AlB2-type CrB2 in P6/mmm
functional: rVV10
density of states within about 0.4 eV of the Fermi level: 0.705 states/eV per atom
largest spin moment on one atom: 1.359 μB
observed: ordered moment 0.5 μB (for Cr, in a cycloidal order, by neutron scattering, on a very thin sample)